Calculated properties

Compound	Space group	System	Method	Remark	Result	experimental value
WMo2CrN4	P3m1	-4.5% uniaxial strain along [0001]	GGA-PBEsol	-	average Poisson strain 1.325 %	-
Si6CSn5	Cm, #8	-1.2% strain applied along the [100] axis	GGA-PBE	-	largest Sn–ligand distance in the first coordination shell 3.279 Å; average Poisson strain 0.329 %	-
SiC	P63/mmc, #194	-	GFN1-xTB (tight binding)	doubtful	directionally averaged hole effective mass (harmonic mean) 1.734 m_0	SiC (4H, P63mc): hole mass 1 m_e (300 K)
SrPbTi2O6	Imm2	-	r²SCAN	-	V/N 12 Å3/atom	-
Mg2ZnO3	P-3m1, #164	-0.5% strain applied along the [0001] axis	GGA-PBEsol	-	ε(0) 14	-
CuAu-ordered Ga0.5Al0.5N	-	under biaxial strain of -1.5% in the (110) plane, other dimensions fixed	HSE06@PBE	-	calculated minimum direct band gap 4.188 eV	-
SnZnSSe	P4/mmm, #123	-	LDA	-	DOS near EF (about ±0.2 eV) 0.232 states/eV per atom; average vF 8.387 10⁵ m/s	-
ordered W0.5Mo0.5Si2	P2, #3	biaxial ε∥ = -0.8%, (010) plane	GGA-PBEsol	-	strain energy Es 2.970 meV/atom; mean in-plane stress σ∥ (positive = tensile) -4.411 GPa	-
cubic ZrN	-	biaxial ε∥ = +3%, (110) plane	LDA	-	DOS near EF (about ±0.2 eV) 0.330 states/eV per atom; average vF 9.955 10⁵ m/s	-
ordered BaZr0.5Ti0.5O3	Pmm2, #25	-	LAK	doubtful	directionally averaged hole effective mass (harmonic mean) 1.368 m_0	-
B4PSb3	Amm2, #38	-	GGA-PBE	-	density 5.483 g/cc; average nearest-neighbour interatomic distance 2.126 Å; unit-cell parameter a 3.609 Å; unit-cell edge length b 7.216 Å; unit-cell parameter c 10.22 Å; average distance from the B site to its 4 nearest neighbors 2.214 Å	-
ordered Ca0.5Sr0.5ZrO3	P4/mmm, #123	-	rigid-ion Morse (force field)	-	bulk elastic modulus 184 GPa	-
La5Sn3	P63/mcm, #193	fixed Th5Sn3 cell	r²SCAN	doubtful: the average over energy may be far from the value at the Fermi level itself, and can even change the other way	DOS near EF (about ±0.4 eV) 1.040 states/eV per atom	-
ordered Ta0.5Nb0.5As0.5P0.5	Imm2, #44	pressure: 7.5 GPa	GGA-PBE	-	calculated Eg 0.0 eV	-
FeCo9	P-6m2, #187	+3% strain applied along the [1-100] axis	MEAM (force field)	-	strain energy Es 6.849 meV/atom; σ (uniaxial, tension positive) 6.501 GPa	-
BaF2	P-62m, #189	-	GGA-PBEsol	-	bulk elastic modulus 69 GPa	BaF2 (frankdicksonite, Fm-3m): bulk modulus 57.8 GPa (single crystal, 298 K, adiabatic)
Sr2NCl	R-3m, #166	-	GGA-PBEsol	without LO-TO splitting	maximum zone-center phonon frequency (no LO-TO splitting) 388 1/cm	-
Ta2C	P-31m, #162	-	MACE-MPA-0 (machine-learned potential)	-	V/N 14 Å3/atom	Ta2C (P-3m1): volume 13.77 Å³/atom (293 K, diffraction)
GeBi4Te7	P-3m1, #164	-	PET-MAD-S 1.6 (machine-learned potential)	doubtful: it includes the strain energy of another functional's geometry	heat of formation -0.2 eV atom⁻¹	formation enthalpy -231.7 kJ/mol, or -0.2001 eV/atom (powder, 298 K, EMF of concentration cells)
HfTi2NiSi4	Pm	-1.5% uniaxial strain along [001], other dimensions held	GGA-PBEsol	-	average nearest-neighbour interatomic distance 2.447 Å; shortest Si–X distance (X in the first shell) 2.270 Å; largest Si–ligand distance in the first coordination shell 2.773 Å	-
CsRbBiTlCl6	F-43m, #216	-	PET-MAD-S 1.6 (machine-learned potential)	without LO-TO splitting	maximum zone-center phonon frequency (no LO-TO splitting) 273 1/cm	-
BaPbP	P-6m2, #187	-	GGA-PBE	without LO-TO splitting	maximum zone-center phonon frequency (no LO-TO splitting) 189 1/cm	-
ordered Hf0.5Zr0.5GeO4	Pm, #6	-	MACE-MPA-0 (machine-learned potential)	without LO-TO splitting	maximum zone-center phonon frequency (no LO-TO splitting) 749 1/cm	-
TiNbVN3	P3m1, #156	-	GGA-PBEsol	-	calculated Eg 0.0 eV	-
WCo3	P63/mmc, #194	fixed WRu3 cell	GGA-PBE	-	DOS near EF (about ±0.2 eV) 0.863 states/eV per atom; spin polarization around the Fermi energy -6.59 %; largest atomic spin magnetic moment 0.646 μ_B	-
beta-Zr	Im-3m	-	r²SCAN	-	DOS near EF (about ±0.2 eV) 1.792 states/eV per atom; average vF 4.166 10⁵ m/s; C11 77.67 GPa; C12 94.18 GPa; C44 35.12 GPa	-
Li5PS4Cl2	Amm2	+1% biaxial strain in the (001) plane	r²SCAN	-	unit-cell parameter a 7.236 Å; unit-cell edge length b 10.47 Å; unit-cell parameter c 5.900 Å; density 1.967 g/cc; average nearest-neighbour interatomic distance 2.224 Å; shortest S–X distance (X in the first shell) 2.051 Å	-
HAuO2	Pmn21, #31	-	LDA	doubtful: the cell's symmetry or starting geometry may have kept it from a lower structure	DOS near EF (about ±0.2 eV) 0.386 states/eV per atom	-
ZrSe2	P-3m1, #164	-	HSE	doubtful: the step to a band edge, which was taken from another method's bands, may not hold here	calculated Eg 0.6 eV	optical gap 1.2 eV (nominal composition, actually Se-deficient, optical measurements)
LiLaCdP2	Pmmm	-	PET-OMat-S (machine-learned potential)	-	V/N 20 Å3/atom	-
ZrSi3C2Ge2	Cm	-	GGA-PBE	-	V/N 15 Å3/atom	-
GaB3N3As	Cm, #8	-	LDA	doubtful: the gap is so narrow that the bands may be inverted	directionally averaged hole effective mass (harmonic mean) 0.383 m_0	-